Simulation summary

| Formula | Symmetry | Theory | Mean atomic volume [Å³ per atom] | experimental value |
|---|---|---|---|---|
| AlB2-type B2V | P6/mmm | MACE-MPA-0 (a learned potential that was trained on PBE), at its own relaxed structure and not DFT's | 7.8 | volume = 7.93 Å³/atom (295 K, diffraction) |
| LaRh | Cmcm | PBE0 | 23.6 | - |